First-principles data

crystal & symmetry & system & theory & remark & result & experimental value \\
\hline
Ti2CS & R3m & on the lattice of Hf2CS & GGA-PBEsol & doubtful & resistivity from phonons at 300 K (in the basal plane) 47.80 μΩ cm; resistivity from phonons at 300 K (along c) 96.37 μΩ cm; electron-phonon coupling constant λ 0.135; electrons' mean free path at 300 K 9.696 nm & unstrained Ti2CS (MAX phase, P63/mmc): resistivity = 52 μΩ cm (300 K, residual resistivity ratio 2.3) \\
RuO2 & P42/mnm & - & GGA-PBEsol & - & volume 10.3 Å³ per atom & volume = 10.45 Å³/atom (diffraction) \\
HfV5 & P-3m1 & - & BEEF-vdW & - & volume 14.9 Å³ per atom & - \\
ordered In0.5Al0.5As0.75Sb0.25 & #38 & - & r²SCAN0 & - & calculated band gap 1.40 eV & - \\
Y2Ga & #139 & - & MACE-MPA-0 (machine-learned potential) & - & shear modulus (Hill average) 25.33 GPa; Young's modulus (Hill average) 65.65 GPa; elastic constant C11 83.20 GPa; elastic constant C12 21.53 GPa; elastic constant C13 50.12 GPa; elastic constant C33 85.84 GPa & - \\
Hf2SiO & P63/mmc & +0.5% biaxial strain in the (0001) plane & PET-OMat-S (machine-learned potential) & - & energy relative to the unstrained cell 0.591 meV/atom; mean in-plane stress, positive in tension 1.268 GPa & - \\
TaWN & P31m & - & MACE-MPA-0 (machine-learned potential) & - & volume 13.0 Å³ per atom & - \\
Au5In & P4/mmm & - & HSE06 & - & calculated band gap 0.00 eV & - \\
CsKPdBr4 & #119 & - & HSE06 & - & formation energy -1.41 eV per atom & - \\
MnGe & #191 & - & HSE06 & doubtful & volume 18.6 Å³ per atom & - \\
SnBr4 & #215 & on the lattice of SnCl4 & DD-r²SCANH & - & calculated band gap 4.17 eV & - \\
CuAu2In & P4/mmm & - & GGA-PBEsol & - & volume 16.6 Å³ per atom & - \\
CaPtCuGe2 & #119 & - & LAK & - & formation energy -0.54 eV per atom & - \\
ordered Mg0.4Cd0.6Se0.4Te0.6 & #44 & at 4 GPa & r²SCAN & - & longest distance from Mg to its first shell of neighbours 2.710 Å; change in volume -7.537 % & - \\
BaSrZnAg & #216 & - & MS-PBEl & - & formation energy -0.16 eV per atom & - \\
SnNb2O6 & C2/c & -3.6% uniaxial strain along [100], other dimensions held & r²SCAN & - & energy relative to the unstrained cell 10.91 meV/atom; uniaxial stress, positive in tension -7.611 GPa & - \\
CuAg3Br4 & #215 & - & HSE06 & - & formation energy -0.56 eV per atom & - \\
CaMgPt2Al & #119 & - & SevenNet-0 (machine-learned potential) & - & volume 20.1 Å³ per atom & - \\
BaMgIn2Ge & #44 & - & GGA-PBEsol & - & density of states within about 0.2 eV of the Fermi level 0.444 states/eV per atom; shear modulus (Hill average) 18.72 GPa; Young's modulus (Hill average) 49.02 GPa; Drude plasma energy (mean over directions) 2.905 eV; resistivity times mean free path, ρλ (mean over directions) 29.41 10⁻¹⁶ Ω m²; Poisson's ratio (Hill average) 0.309 & - \\
Sc5AlN6 & #65 & - & HSE06 & - & calculated smallest direct gap 1.244 eV; hole mass (harmonic mean over directions) 0.342 m_e; shear modulus (Hill average) 171.6 GPa; Young's modulus (Hill average) 408.6 GPa; Poisson's ratio (Hill average) 0.191; longitudinal speed of sound in a polycrystal 10.25 km/s & - \\
SrCaAu2Zn & Imm2 & +2% uniaxial strain along [001] & AM05 & - & lowest optical phonon at the zone centre (negative if imaginary) 55.74 cm⁻¹ & - \\
AuAlTe2 & I-42d & - & optB86b-vdW & - & lowest optical phonon at the zone centre (negative if imaginary) 13.88 cm⁻¹ & - \\
YZr3Al8 & #160 & - & GGA-PBEsol & - & elastic constant C33 218.1 GPa; elastic constant C44 92.58 GPa; Poisson's ratio (Hill average) 0.181; longitudinal speed of sound in a polycrystal 7.153 km/s; transverse speed of sound in a polycrystal 4.465 km/s; elastic Debye temperature 559.6 K & - \\
Zr3STe5 & #156 & - & HSE06 & doubtful: it includes the strain energy of another functional's geometry & formation energy -1.16 eV per atom & - \\